Cd2 S1 Se1 [I2$_1$2$_1$2$_1$, orthorhombic] / DFT (r2SCAN) / volume: 27.1 A^3/atom
C1 N1 Ti2 [P4/mmm, tetragonal], pressure: 8 GPa / DFT (PBEsol) / length of lattice vector a: 2.976 Å / lattice constant c: 4.213 Å / crystallographic density D$_x$: 5.418 g/cm³ / mean nearest-neighbour distance: 2.104 Å
Ta2MoHg [Fm-3m] / DFT (PBE) / volume: 18.1 A^3/atom
Ge1 Pd1 Pt3 Si3 [Pm, monoclinic], +1% equibiaxial strain in (010) / DFT (r2SCAN) / volume: 15.5 A^3/atom
Ga2 Ir1 Li1 [Fm-3m, cubic], +3% equibiaxial strain in (001) / DFT-LDA / DOS near E$_F$ (about ±0.2 eV): 0.409 states/eV per atom / Fermi velocity averaged over the Fermi surface: 7.671 10⁵ m/s
Al9 Pt2 [P2$_1$/c, monoclinic], +2.25% equibiaxial strain in (001) / DFT (PBEsol) (remark: doubtful) / strain energy: 11.25 meV per atom
Al1 C4 Hf2 Ti1 [Pmmm, orthorhombic], uniaxial [100] strain of +1% / PET-OMAD-S (machine-learned potential) / volume: 11.3 A^3/atom
Al1 La1 O6 Sn1 Ti1 [F-43m, cubic] / DFT (PBEsol) / length of lattice vector a: 7.668 Å / crystallographic density D$_x$: 6.313 g/cm³ / mean nearest-neighbour distance: 2.061 Å
Ge1 Se4 Ti1 [P2/m, monoclinic] / rVV10 / formation enthalpy: -0.56 eV per atom
B8 Ca1 Mg1 [Pmn2$_1$, orthorhombic], -1% equibiaxial strain in (001) / PET-OMat-S (machine-learned potential) / strain energy: 2.000 meV per atom / direction-averaged in-plane stress σ$_{ip}$ (positive for tension): -3.515 GPa
Bi2 Fe1 O6 Sc1 [R3, rhombohedral] / DFT (PBEsol) (remark: not the ground state) / K$_0$: 110 GPa
Br4 Cd1 Hg1, atomically thin sheet / PBE+D3(BJ) / E$_{vac}$ − E$_{VBM}$: 7.07 eV
Al2 N4 Sc1 Y1 [C2/m, monoclinic] / DFT (PBEsol) / lowest q = 0 optical phonon frequency ν$_{opt}$ (minus sign if imaginary): 187.7 cm^-1 / average ε$_∞$: 8.180 / static refractive index n(0) averaged over directions: 2.860
MoSeTe [P63mc], +1.6% biaxial strain in the (0001) plane, other dimensions held / PBEsol0 / calculated energy band gap: 1.66 eV
Al1 Au1 Se1 Te1 [P4/nmm, tetragonal], (001) plane strained biaxially by -1.5%, remaining dimensions unchanged / rev-vdW-DF2 / DOS near E$_F$ (about ±0.2 eV): 0.234 states/eV per atom / strain energy: 6.735 meV per atom / direction-averaged in-plane stress σ$_{ip}$ (positive for tension): -3.150 GPa
Mo1 Re1 Se4 [P-6m2, hexagonal], pressure: 2 GPa / PBE+D3(BJ) / length of lattice vector a: 3.231 Å / lattice constant c: 12.44 Å / crystallographic density D$_x$: 8.828 g/cm³ / mean nearest-neighbour distance: 2.521 Å
C6 Si1 Ti5 [P31m, trigonal], at the lattice parameters of Sn$_5$SiC$_6$ / hybrid DFT (HSE06) / calculated smallest direct gap: 1.960 eV
Ba1 Pb1 S2 [R-3m, rhombohedral], uniaxial [11-20] strain of -2% / PET-OMAD-S (machine-learned potential) / strain energy: 1.812 meV per atom / tension-positive uniaxial stress: -0.990 GPa
H6 Hf3 O4 Pb1 [Fm-3m, cubic], pressure: 12 GPa / DFT (PBEsol) / volume: 9.7 A^3/atom
Al3 N2 P1 [Imm2, orthorhombic] / DFT-LDA / volume: 12.8 A^3/atom
Co1 Fe1 Pt2 [P4/mmm, tetragonal] / DFT (PBEsol) (remark: without LO-TO splitting) / highest phonon wavenumber at q = 0 (without LO–TO splitting): 227 cm^-1
rutile (titanium dioxide), +1.8% shear deformation between [110] and [001] / PET-OMAD-S+D3(BJ) (machine-learned potential) (remark: without LO-TO splitting) / highest phonon wavenumber at q = 0 (without LO–TO splitting): 800 cm^-1; vs experiment: unstrained TiO2 (rutile, P42/mnm): highest zone-centre phonon = 826 cm⁻¹ (Raman)
Ba2 O6 Ti1 Zr1 [P4/mmm, tetragonal], +2% equibiaxial strain in (001) / SevenNet-0 (machine-learned potential) / strain energy: 10.51 meV per atom / direction-averaged in-plane stress σ$_{ip}$ (positive for tension): 5.718 GPa
P2 Se3 V3 [P-62m, hexagonal] / SevenNet-0 (machine-learned potential) (remark: without LO-TO splitting) / highest phonon wavenumber at q = 0 (without LO–TO splitting): 269 cm^-1
Ge1 Mg2 O8 Sn2 [C2/m, monoclinic] / DFT (r2SCAN) / volume: 12.4 A^3/atom
O9 Pb3 Ti2 Zr1 [Pm, monoclinic] / DFT (PBE) (remark: doubtful: it includes the strain energy of another functional's geometry) / formation enthalpy: -2.33 eV per atom
Ga4Te2SeS [P3m1] / PBE+D3(BJ) / mean nearest-neighbour distance: 2.501 Å / length of lattice vector a: 3.903 Å / lattice constant c: 15.98 Å / average distance from the Ga site to its 4 nearest neighbors: 2.530 Å
HfGeSiN4 [I212121] / DFT (PBEsol) / hole eff. mass (directional harmonic avg.): 1.051 mₑ
Al2 O6 Sc1 Y1 [R3, rhombohedral] / mBJ (remark: doubtful) / hole eff. mass (directional harmonic avg.): 2.063 mₑ
InGaAl2S5O [P1], +1.5% biaxial strain in the (001) plane / DFT (r2SCAN) / electron band mass: 0.23 mₑ
As2 Nb1 Sc1 [P-6m2, hexagonal] / SevenNet-0+D3(BJ) (machine-learned potential) / lowest q = 0 optical phonon frequency ν$_{opt}$ (minus sign if imaginary): 76.12 cm^-1
N5 Ta4 V1 [P-6m2, hexagonal], -0.8% equibiaxial strain in (0001) / DFT (r2SCAN) / DOS near E$_F$ (about ±0.2 eV): 0.045 states/eV per atom / strain energy: 3.609 meV per atom / direction-averaged in-plane stress σ$_{ip}$ (positive for tension): -6.710 GPa